Computed values

formula; symmetry; case; theory; remark; result; observed
InC; Fm-3m; neutral B interstitial defect, calculated in a cell of 32 atoms; r2SCAN; -; mean density of states in a window of roughly ±0.4 eV centred on EF 0.481 states/eV per atom; -
CsCl-type ZnAu; -; -; r2SCAN; -; mean density of states in a window of roughly ±0.4 eV centred on EF 0.220 states/eV per atom; -
WRu; Amm2; -; PBE; doubtful: the average over energy may be far from the value at the Fermi level itself, and can even change the other way; mean density of states in a window of roughly ±0.4 eV centred on EF 0.776 states/eV per atom; -
MnFe; Pm-3m; -; LDA; doubtful: the average over energy may be far from the value at the Fermi level itself, and can even change the other way; mean density of states in a window of roughly ±0.4 eV centred on EF 1.413 states/eV per atom; -
BaZrTe6; Amm2; -; LDA; -; mean density of states in a window of roughly ±0.4 eV centred on EF 0.403 states/eV per atom; -
Fe2CoNi; Pmmm; -; PBEsol; -; "mean density of states in a window of roughly ±0.4 eV centred on EF 1.130 states/eV per atom; spin polarisation near the Fermi level -27.28 %; maximum spin magnetic moment on a single atom 2.475 Bohr magnetons"; -
LaAl2Ge2; P-3m1; -; PBE; -; mean density of states in a window of roughly ±0.4 eV centred on EF 0.374 states/eV per atom; -
Pd4GeSi; P-6; -; r2SCAN; -; mean density of states in a window of roughly ±0.4 eV centred on EF 0.209 states/eV per atom; -
Fe3CoNi8; Pmmm; Al substituting for Ni (site 2 of 5), 12.5% Al; vdW-DF-cx; -; "mean density of states in a window of roughly ±0.4 eV centred on EF 0.932 states/eV per atom; spin polarisation near the Fermi level -51.90 %; maximum spin magnetic moment on a single atom 2.833 Bohr magnetons"; -
gray antimony (Sb); -; Pb at a substitutional site, biaxial ε∥ = -1% on (0001), 6.25% Pb; PBEsol; -; mean density of states in a window of roughly ±0.4 eV centred on EF 0.280 states/eV per atom; -
Mo7W; Im-3m; neutral Mo antisite on the W site, calculated in a cell of 32 atoms; LDA; -; mean density of states in a window of roughly ±0.4 eV centred on EF 0.624 states/eV per atom; -
Mo3Ru5; Pmm2; +3% biaxial strain in the (001) plane ({10-10} of the parent hexagonal lattice); optB86b-vdW; -; mean density of states in a window of roughly ±0.4 eV centred on EF 1.054 states/eV per atom; -
A15 Nb3Ga; -; -; r2SCAN; -; mean density of states in a window of roughly ±0.4 eV centred on EF 1.185 states/eV per atom; -
LaFeSi; P4/nmm; -; PBEsol; -; mean density of states in a window of roughly ±0.4 eV centred on EF 0.826 states/eV per atom; -
BaSrPt2Sb6; C2; neutral Sb vacancy (site 2 of 3), calculated in a cell of 30 atoms; PBE; -; mean density of states in a window of roughly ±0.4 eV centred on EF 0.459 states/eV per atom; -
W2Mo3C5; P-6m2; neutral W vacancy, calculated in a cell of 40 atoms; PBEsol; -; mean density of states in a window of roughly ±0.4 eV centred on EF 0.250 states/eV per atom; -
SrGaAl; P-6m2; neutral Sr vacancy, 24-atom cell; PBEsol; -; mean density of states in a window of roughly ±0.4 eV centred on EF 0.571 states/eV per atom; -
Ti8C5; R-3m; neutral C vacancy (site 1 of 3), calculated in a cell of 26 atoms; r2SCAN; -; mean density of states in a window of roughly ±0.4 eV centred on EF 0.560 states/eV per atom; -
Mg2AgCuAs2; P-4m2; Pb substituting for As, 1 in 8; PBE; -; mean density of states in a window of roughly ±0.4 eV centred on EF 0.170 states/eV per atom; -
CsCl-type CoSi; Pm-3m; -; r2SCAN; -; "mean density of states in a window of roughly ±0.4 eV centred on EF 0.311 states/eV per atom; spin polarisation near the Fermi level -37.95 %; maximum spin magnetic moment on a single atom 0.967 Bohr magnetons"; -
Ti5Te4; I4/m; neutral N interstitial defect, calculated in a cell of 27 atoms; PBEsol; -; mean density of states in a window of roughly ±0.4 eV centred on EF 0.724 states/eV per atom; -
Au7Cu; C2/m; neutral O interstitial, 24-atom cell; PBE; -; mean density of states in a window of roughly ±0.4 eV centred on EF 0.303 states/eV per atom; -
NbMoSe2S2; P-6m2; Bi incorporated on the S sublattice, Bi doping level: 5.56%; r²SCAN+D3(BJ)-ATM; -; mean density of states in a window of roughly ±0.4 eV centred on EF 0.381 states/eV per atom; -
CdSn3O4; -; Al incorporated on the Sn sublattice (site 1 of 2) in a sheet, Al doping level: 16.7%; PBE+D3(BJ); doubtful: the average over energy may be far from the value at the Fermi level itself, and can even change the other way; mean density of states in a window of roughly ±0.4 eV centred on EF 0.176 states/eV per atom; -
W2GeSi3; Cmmm; neutral Si vacancy (next to 2 Ge, 3 Si and 5 W), 24-atom cell; r²SCAN+D3(BJ)+SOC; -; mean density of states in a window of roughly ±0.4 eV centred on EF 0.309 states/eV per atom; -
MgAg; P4/mmm; Au incorporated on the Ag sublattice, biaxial ε∥ = +1.5% on (001), doping level 1/16; PBE; -; mean density of states in a window of roughly ±0.4 eV centred on EF 0.320 states/eV per atom; -
Zr3CN; R3c; neutral C vacancy, calculated in a cell of 30 atoms; LDA; -; mean density of states in a window of roughly ±0.4 eV centred on EF 0.654 states/eV per atom; -
WN (tungsten mononitride); P6_3/mmc; neutral W vacancy, calculated in a cell of 36 atoms; PBE; -; mean density of states in a window of roughly ±0.4 eV centred on EF 0.414 states/eV per atom; -
Ti2CSn MAX phase; -; -; rSCAN; -; mean density of states in a window of roughly ±0.4 eV centred on EF 0.455 states/eV per atom; -
SrRuO3; Imma; -; PBEsol; -; "mean density of states in a window of roughly ±0.4 eV centred on EF 0.838 states/eV per atom; maximum spin magnetic moment on a single atom 0.000 Bohr magnetons"; SrRuO3 (Pnma): ordered moment 1.4 μB (for Ru, at a low temperature, by neutron diffraction, on a powder)
omega-tungsten diboride; -; Al incorporated on the B sublattice (site 3 of 3), Al doping level: 12.5%; PBE; -; mean density of states in a window of roughly ±0.4 eV centred on EF 0.408 states/eV per atom; -
Cu3Al; Pmmm; neutral Al vacancy, calculated in a cell of 32 atoms; PBEsol; -; mean density of states in a window of roughly ±0.4 eV centred on EF 0.298 states/eV per atom; -